DFT results

[DFT-r2SCAN] Sc₃N (space group C2/m, no. 12): atomic volume = 18.3 Å³ per atom
[r²SCAN+rVV10] Ag2SnTe3 (space group Fddd): atomic volume = 26.1 Å³ per atom
[DFT-r2SCAN] orthorhombic perovskite lanthanum vanadium trioxide: atomic volume = 12.1 Å³ per atom [measured: volume = 12.08 Å³/atom (diffraction)]
[DFT-r2SCAN] ZrMnFe (space group Amm2, no. 38): atomic volume = 15.6 Å³ per atom
[DFT-r2SCAN] AlSi₆ (space group C2/c, no. 15): atomic volume = 19.9 Å³ per atom
[r²SCAN+rVV10] NbNi2As3 (space group C2/m): atomic volume = 15.5 Å³ per atom
[DFT-r2SCAN] SrCu₄O₃ (space group Pbcn, no. 60): atomic volume = 13.9 Å³ per atom
[r²SCAN+rVV10] TlNdTe₂ (space group R-3m, no. 166): atomic volume = 35.9 Å³ per atom
[r²SCAN+rVV10] CTeO5 (space group C2/c): atomic volume = 10.1 Å³ per atom
[DFT-r2SCAN] GaSnO₃ (space group R-3, no. 148): atomic volume = 10.8 Å³ per atom
[r²SCAN+rVV10] La₂YS₅ (space group P-1, no. 2), ISPIN = 1: atomic volume = 24.3 Å³ per atom
[r²SCAN+rVV10] NbO(SeO₃)F (space group P1, no. 1): atomic volume = 14.3 Å³ per atom
[DFT-HSE06] CaRu₂O₅ (space group P4₂/mnm, no. 136): atomic volume = 11.6 Å³ per atom
[r²SCAN+rVV10] Zr₂PtSb₄ (space group P2₁/m, no. 11): atomic volume = 22.8 Å³ per atom
[DFT-r2SCAN] AuGaZrO₄ (space group C2/c, no. 15): atomic volume = 13.3 Å³ per atom
[DFT-r2SCAN] Zn5O4 (space group Pc): atomic volume = 12.2 Å³ per atom
[r²SCAN+rVV10] HgCdGeSiP4 (space group I-4): atomic volume = 21.6 Å³ per atom
[DFT-r2SCAN] Sr₃Ca₂HgO₆ (space group C2/m, no. 12), ISPIN = 1: atomic volume = 15.5 Å³ per atom
[r²SCAN+rVV10] Ru₃Bi₅ (space group P-3, no. 147): atomic volume = 27.6 Å³ per atom
[DFT-r2SCAN] MoMnGa₈ (space group Pm-3m, no. 221): atomic volume = 18.4 Å³ per atom
[DFT-r2SCAN] Mn₃Hg (space group P-4m2, no. 115): atomic volume = 16.6 Å³ per atom
[r²SCAN+U+rVV10] KFeH₄P₄O₁₄ (space group P-1, no. 2): atomic volume = 11.2 Å³ per atom
[DFT-r2SCAN] Ag₃ScO₃ (space group P-3m1, no. 164): atomic volume = 15.3 Å³ per atom
[DFT-r2SCAN] TiVZn₄ (space group F-43m, no. 216): atomic volume = 14.4 Å³ per atom